Simulation summary

Q: What does PBEsol+DMFT at 600 K, paramagnetic give for NaRu2O4 (space group Pnma) (double counting: following, bands: pbesol, kelvin: 600)?
A: The charge gap of the paramagnetic DMFT solution is 0.0 eV, the effective mass enhancement from dynamical mean-field theory is 1.74, the Sommerfeld parameter γ per f.u. in dynamical mean-field theory (DMFT) is 25.0 mJ/(mol K²), the largest long-lived local moment of the paramagnet along a single axis from dynamical mean-field theory is 0.73 Bohr magnetons and the highest DMFT-calculated instantaneous local moment along the quantization axis is 1.65 Bohr magnetons.

Task: estimate the PBEsol+DMFT at 600 K with a fixed double counting, paramagnetic result for Mn2NbAl (space group Fm-3m) (double counting: fixed, bands: pbesol, kelvin: 600).
Answer: charge gap of the paramagnetic DMFT solution 0.0 eV, effective mass enhancement from dynamical mean-field theory 3.00, Sommerfeld parameter γ per f.u. in dynamical mean-field theory (DMFT) 52.0 mJ/(mol K²), largest long-lived local moment of the paramagnet along a single axis from dynamical mean-field theory 1.60 Bohr magnetons and highest DMFT-calculated instantaneous local moment along the quantization axis 2.50 Bohr magnetons

Task: estimate the r²SCAN+DMFT at 600 K with a fixed double counting, paramagnetic result for V2Fe2C3 (space group C2/m) (double counting: fixed, bands: r2scan, kelvin: 600).
Answer: charge gap of the paramagnetic DMFT solution 0.0 eV, effective mass enhancement from dynamical mean-field theory 1.44, Sommerfeld parameter γ per f.u. in dynamical mean-field theory (DMFT) 19.7 mJ/(mol K²), largest long-lived local moment of the paramagnet along a single axis from dynamical mean-field theory 0.45 Bohr magnetons and highest DMFT-calculated instantaneous local moment along the quantization axis 1.81 Bohr magnetons

Task: estimate the r²SCAN+DMFT at 600 K with a fixed double counting, paramagnetic result for RuSb (space group Pnma) (double counting: fixed, bands: r2scan, kelvin: 600).
Answer: charge gap of the paramagnetic DMFT solution 0.0 eV, effective mass enhancement from dynamical mean-field theory 1.20, Sommerfeld parameter γ per f.u. in dynamical mean-field theory (DMFT) 4.9 mJ/(mol K²), largest long-lived local moment of the paramagnet along a single axis from dynamical mean-field theory 0.10 Bohr magnetons and highest DMFT-calculated instantaneous local moment along the quantization axis 1.42 Bohr magnetons
As measured, RuSb (Pnma) has a band gap of 0 eV (a metal, no gap).

Q: What does r²SCAN+DMFT at 600 K with a fixed double counting, paramagnetic give for NbVMn6 (space group P4/mmm) (double counting: fixed, bands: r2scan, kelvin: 600)?
A: The charge gap of the paramagnetic DMFT solution is 0.0 eV, the largest long-lived local moment of the paramagnet along a single axis from dynamical mean-field theory is 2.99 Bohr magnetons and the highest DMFT-calculated instantaneous local moment along the quantization axis is 3.34 Bohr magnetons.

Task: estimate the PBEsol+DMFT at 600 K with a fixed double counting, paramagnetic result for Mn4Sn (space group I4/m) (double counting: fixed, bands: pbesol, kelvin: 600).
Answer: charge gap of the paramagnetic DMFT solution 0.0 eV, largest long-lived local moment of the paramagnet along a single axis from dynamical mean-field theory 3.46 Bohr magnetons and highest DMFT-calculated instantaneous local moment along the quantization axis 3.63 Bohr magnetons

Task: estimate the PBEsol+DMFT at 600 K with a fixed double counting, paramagnetic result for NbCrGe (space group P-62m) (double counting: fixed, bands: pbesol, kelvin: 600).
Answer: charge gap of the paramagnetic DMFT solution 0.0 eV, effective mass enhancement from dynamical mean-field theory 2.83, Sommerfeld parameter γ per f.u. in dynamical mean-field theory (DMFT) 22.3 mJ/(mol K²), largest long-lived local moment of the paramagnet along a single axis from dynamical mean-field theory 1.63 Bohr magnetons and highest DMFT-calculated instantaneous local moment along the quantization axis 2.60 Bohr magnetons

Task: estimate the PBEsol+DMFT at 600 K, paramagnetic result for SrTcO3 (space group Pm-3m) (double counting: following, bands: pbesol, kelvin: 600).
Answer: charge gap of the paramagnetic DMFT solution 0.8 eV, long-lived local magnetic moment (DMFT) 2.46 Bohr magnetons and instantaneous local moment from dynamical mean-field theory 2.73 Bohr magnetons

Task: estimate the r²SCAN+DMFT at 600 K with a fixed double counting, paramagnetic result for Ba2Fe3PdGe4 (space group P42/mcm) (double counting: fixed, bands: r2scan, kelvin: 600).
Answer: charge gap of the paramagnetic DMFT solution 0.0 eV, largest long-lived local moment of the paramagnet along a single axis from dynamical mean-field theory 1.06 Bohr magnetons and highest DMFT-calculated instantaneous local moment along the quantization axis 2.07 Bohr magnetons

Q: What does PBEsol+DMFT at 600 K with a fixed double counting, paramagnetic give for Co3NiPdPtCu4 (space group P4/mmm) (double counting: fixed, bands: pbesol, kelvin: 600)?
A: The charge gap of the paramagnetic DMFT solution is 0.0 eV, the effective mass enhancement from dynamical mean-field theory is 2.30, the Sommerfeld parameter γ per f.u. in dynamical mean-field theory (DMFT) is 73.5 mJ/(mol K²), the largest long-lived local moment of the paramagnet along a single axis from dynamical mean-field theory is 1.03 Bohr magnetons and the highest DMFT-calculated instantaneous local moment along the quantization axis is 1.70 Bohr magnetons.

Task: estimate the r²SCAN+DMFT at 600 K with a fixed double counting, paramagnetic result for BaVO3 (space group R-3m) (double counting: fixed, bands: r2scan, kelvin: 600).
Answer: charge gap of the paramagnetic DMFT solution 0.0 eV, largest long-lived local moment of the paramagnet along a single axis from dynamical mean-field theory 0.62 Bohr magnetons and highest DMFT-calculated instantaneous local moment along the quantization axis 1.65 Bohr magnetons

Task: estimate the r²SCAN+DMFT at 600 K with a fixed double counting, paramagnetic result for La2CoN2 (space group I4/mmm) (double counting: fixed, bands: r2scan, kelvin: 600).
Answer: charge gap of the paramagnetic DMFT solution 0.0 eV, largest long-lived local moment of the paramagnet along a single axis from dynamical mean-field theory 1.03 Bohr magnetons and highest DMFT-calculated instantaneous local moment along the quantization axis 1.64 Bohr magnetons

Task: estimate the PBEsol+DMFT at 600 K, paramagnetic result for K4CaRhNb4O15 (space group P4/m) (double counting: following, bands: pbesol, kelvin: 600).
Answer: charge gap of the paramagnetic DMFT solution 0.0 eV, effective mass enhancement from dynamical mean-field theory 1.32, Sommerfeld parameter γ per f.u. in dynamical mean-field theory (DMFT) 8.9 mJ/(mol K²), largest long-lived local moment of the paramagnet along a single axis from dynamical mean-field theory 0.30 Bohr magnetons and highest DMFT-calculated instantaneous local moment along the quantization axis 1.35 Bohr magnetons

Task: estimate the PBEsol+DMFT at 600 K with a fixed double counting, paramagnetic result for TaMoMn2 (space group Fm-3m) (double counting: fixed, bands: pbesol, kelvin: 600).
Answer: charge gap of the paramagnetic DMFT solution 0.0 eV, effective mass enhancement from dynamical mean-field theory 1.37, Sommerfeld parameter γ per f.u. in dynamical mean-field theory (DMFT) 15.7 mJ/(mol K²), largest long-lived local moment of the paramagnet along a single axis from dynamical mean-field theory 0.46 Bohr magnetons and highest DMFT-calculated instantaneous local moment along the quantization axis 1.90 Bohr magnetons

Q: What does r²SCAN+DMFT at 600 K with a fixed double counting, paramagnetic give for Zr2Ta8Mn9 (space group I4/mmm) (double counting: fixed, bands: r2scan, kelvin: 600)?
A: The charge gap of the paramagnetic DMFT solution is 0.0 eV, the effective mass enhancement from dynamical mean-field theory is 1.41, the Sommerfeld parameter γ per f.u. in dynamical mean-field theory (DMFT) is 43.8 mJ/(mol K²), the largest long-lived local moment of the paramagnet along a single axis from dynamical mean-field theory is 0.81 Bohr magnetons and the highest DMFT-calculated instantaneous local moment along the quantization axis is 2.05 Bohr magnetons.

Q: What does PBEsol+DMFT at 600 K with U = 10 eV, J = 1.3 eV and a fixed double counting, paramagnetic give for Co2PdS4 (space group Imma) (u: 10.0, j: 1.3, double counting: fixed, bands: pbesol, kelvin: 600)?
A: The charge gap of the paramagnetic DMFT solution is 0.0 eV, the effective mass enhancement from dynamical mean-field theory is 1.61, the Sommerfeld parameter γ per f.u. in dynamical mean-field theory (DMFT) is 13.3 mJ/(mol K²), the largest long-lived local moment of the paramagnet along a single axis from dynamical mean-field theory is 0.57 Bohr magnetons and the highest DMFT-calculated instantaneous local moment along the quantization axis is 1.67 Bohr magnetons.

Q: What does r²SCAN+DMFT at 600 K with a fixed double counting, paramagnetic give for KSr7Ti5V3N16 (space group P4mm) (double counting: fixed, bands: r2scan, kelvin: 600)?
A: The charge gap of the paramagnetic DMFT solution is 0.0 eV, the largest long-lived local moment of the paramagnet along a single axis from dynamical mean-field theory is 0.63 Bohr magnetons and the highest DMFT-calculated instantaneous local moment along the quantization axis is 1.67 Bohr magnetons.

Task: estimate the PBEsol+DMFT at 600 K with a fixed double counting, paramagnetic result for Cr6TcOs (space group Pm-3) (double counting: fixed, kelvin: 600).
Answer: charge gap of the paramagnetic DMFT solution 0.0 eV, effective mass enhancement from dynamical mean-field theory 1.30, Sommerfeld parameter γ per f.u. in dynamical mean-field theory (DMFT) 36.2 mJ/(mol K²), largest long-lived local moment of the paramagnet along a single axis from dynamical mean-field theory 0.30 Bohr magnetons and highest DMFT-calculated instantaneous local moment along the quantization axis 2.02 Bohr magnetons

Q: What does PBEsol+DMFT at 600 K with a fixed double counting, paramagnetic give for Pd6CuCd5 (space group Immm)?
A: The charge gap of the paramagnetic DMFT solution is 0.0 eV, the effective mass enhancement from dynamical mean-field theory is 1.00, the Sommerfeld parameter γ per f.u. in dynamical mean-field theory (DMFT) is 5.7 mJ/(mol K²), the highest DMFT-calculated instantaneous local moment along the quantization axis is 0.45 Bohr magnetons and the largest long-lived local moment of the paramagnet along a single axis from dynamical mean-field theory is 0.01 Bohr magnetons.

Task: estimate the PBEsol+DMFT at 600 K, paramagnetic result for Sr5V6O18 (space group C2/m) (double counting: following, bands: pbesol, kelvin: 600).
Answer: charge gap of the paramagnetic DMFT solution 0.0 eV, effective mass enhancement from dynamical mean-field theory 1.41, Sommerfeld parameter γ per f.u. in dynamical mean-field theory (DMFT) 29.6 mJ/(mol K²), largest long-lived local moment of the paramagnet along a single axis from dynamical mean-field theory 0.25 Bohr magnetons and highest DMFT-calculated instantaneous local moment along the quantization axis 1.53 Bohr magnetons

Q: What does r²SCAN+DMFT at 600 K with a fixed double counting, paramagnetic give for Cr2Ru3Al (space group P-3m1) (double counting: fixed, bands: r2scan, kelvin: 600)?
A: The charge gap of the paramagnetic DMFT solution is 0.0 eV and the largest long-lived local moment of the paramagnet along a single axis from dynamical mean-field theory is 1.21 Bohr magnetons.

Task: estimate the PBEsol+DMFT at 600 K with a fixed double counting, paramagnetic result for Co13Ga3 (space group Amm2).
Answer: charge gap of the paramagnetic DMFT solution 0.0 eV, effective mass enhancement from dynamical mean-field theory 2.22, Sommerfeld parameter γ per f.u. in dynamical mean-field theory (DMFT) 213.5 mJ/(mol K²), highest DMFT-calculated instantaneous local moment along the quantization axis 1.64 Bohr magnetons and largest long-lived local moment of the paramagnet along a single axis from dynamical mean-field theory 0.89 Bohr magnetons

Task: estimate the PBEsol+DMFT at 600 K with a fixed double counting, paramagnetic result for NbMnSi (space group P-62m) (double counting: fixed, bands: pbesol, kelvin: 600).
Answer: charge gap of the paramagnetic DMFT solution 0.0 eV, effective mass enhancement from dynamical mean-field theory 3.18, Sommerfeld parameter γ per f.u. in dynamical mean-field theory (DMFT) 26.6 mJ/(mol K²), largest long-lived local moment of the paramagnet along a single axis from dynamical mean-field theory 1.59 Bohr magnetons and highest DMFT-calculated instantaneous local moment along the quantization axis 2.47 Bohr magnetons

Task: estimate the r²SCAN+DMFT at 600 K with a fixed double counting, paramagnetic result for HfZrFe4 (space group F-43m) (double counting: fixed, bands: r2scan, kelvin: 600).
Answer: charge gap of the paramagnetic DMFT solution 0.0 eV, largest long-lived local moment of the paramagnet along a single axis from dynamical mean-field theory 0.81 Bohr magnetons and highest DMFT-calculated instantaneous local moment along the quantization axis 1.97 Bohr magnetons

Q: What does r²SCAN+DMFT at 600 K, paramagnetic give for ThMnSiN (space group P4/nmm) (double counting: following, bands: r2scan, kelvin: 600)?
A: The charge gap of the paramagnetic DMFT solution is 0.0 eV, the long-lived local magnetic moment (DMFT) is 2.47 Bohr magnetons and the instantaneous local moment from dynamical mean-field theory is 2.98 Bohr magnetons.

Q: What does PBEsol+DMFT at 600 K with a fixed double counting, paramagnetic give for La2Ni (space group C2/m)?
A: The charge gap of the paramagnetic DMFT solution is 0.0 eV, the effective mass enhancement from dynamical mean-field theory is 1.10, the Sommerfeld parameter γ per f.u. in dynamical mean-field theory (DMFT) is 8.9 mJ/(mol K²), the highest DMFT-calculated instantaneous local moment along the quantization axis is 1.02 Bohr magnetons and the largest long-lived local moment of the paramagnet along a single axis from dynamical mean-field theory is 0.00 Bohr magnetons.

Task: estimate the r²SCAN+DMFT at 600 K with a fixed double counting, paramagnetic result for HfMnB4 (space group Cmmm).
Answer: charge gap of the paramagnetic DMFT solution 0.0 eV, effective mass enhancement from dynamical mean-field theory 1.29, Sommerfeld parameter γ per f.u. in dynamical mean-field theory (DMFT) 6.8 mJ/(mol K²), highest DMFT-calculated instantaneous local moment along the quantization axis 1.80 Bohr magnetons and long-lived local magnetic moment (DMFT) 0.30 Bohr magnetons

Task: estimate the PBEsol+DMFT at 600 K, paramagnetic result for RuRe2O6 (space group P42/mnm) (double counting: following, bands: pbesol, kelvin: 600).
Answer: charge gap of the paramagnetic DMFT solution 0.0 eV, effective mass enhancement from dynamical mean-field theory 1.08, Sommerfeld parameter γ per f.u. in dynamical mean-field theory (DMFT) 12.6 mJ/(mol K²), largest long-lived local moment of the paramagnet along a single axis from dynamical mean-field theory 0.14 Bohr magnetons and highest DMFT-calculated instantaneous local moment along the quantization axis 1.30 Bohr magnetons

Task: estimate the PBEsol+DMFT at 600 K with a fixed double counting, paramagnetic result for MnAl2 (space group I4/mmm) (double counting: fixed, bands: pbesol, kelvin: 600).
Answer: charge gap of the paramagnetic DMFT solution 0.0 eV, effective mass enhancement from dynamical mean-field theory 2.84, Sommerfeld parameter γ per f.u. in dynamical mean-field theory (DMFT) 38.0 mJ/(mol K²), largest long-lived local moment of the paramagnet along a single axis from dynamical mean-field theory 1.47 Bohr magnetons and highest DMFT-calculated instantaneous local moment along the quantization axis 2.36 Bohr magnetons

Task: estimate the r²SCAN+DMFT at 600 K with U = 8.4 eV, J = 1.03 eV and a fixed double counting, paramagnetic result for Mn2NbSi (space group Fm-3m) (u: 8.4, j: 1.03, double counting: fixed, bands: r2scan, kelvin: 600).
Answer: charge gap of the paramagnetic DMFT solution 0.0 eV, largest long-lived local moment of the paramagnet along a single axis from dynamical mean-field theory 0.71 Bohr magnetons and highest DMFT-calculated instantaneous local moment along the quantization axis 2.08 Bohr magnetons

Task: estimate the r²SCAN+DMFT at 600 K with a fixed double counting, paramagnetic result for Ca2Fe3RhAs4 (space group P42/mcm) (double counting: fixed, bands: r2scan, kelvin: 600).
Answer: charge gap of the paramagnetic DMFT solution 0.0 eV, effective mass enhancement from dynamical mean-field theory 1.34, Sommerfeld parameter γ per f.u. in dynamical mean-field theory (DMFT) 12.1 mJ/(mol K²), largest long-lived local moment of the paramagnet along a single axis from dynamical mean-field theory 0.29 Bohr magnetons and highest DMFT-calculated instantaneous local moment along the quantization axis 1.76 Bohr magnetons

Q: What does PBEsol+DMFT at 600 K with a fixed double counting, paramagnetic give for TiVMn3Sn (space group P3m1) (double counting: fixed, bands: pbesol, kelvin: 600)?
A: The charge gap of the paramagnetic DMFT solution is 0.0 eV, the effective mass enhancement from dynamical mean-field theory is 1.79, the Sommerfeld parameter γ per f.u. in dynamical mean-field theory (DMFT) is 26.8 mJ/(mol K²), the largest long-lived local moment of the paramagnet along a single axis from dynamical mean-field theory is 0.96 Bohr magnetons and the highest DMFT-calculated instantaneous local moment along the quantization axis is 2.15 Bohr magnetons.